Benchmark for K2CuP2O7 (P-421m)

Volume
- calculated, r2SCAN+U: 14.87 Å³/atom
- calculated, r2SCAN+rVV10: 14.59 Å³/atom
- calculated, r2SCAN: 14.88 Å³/atom
- measured: 14.76 Å³/atom (100 K, diffraction)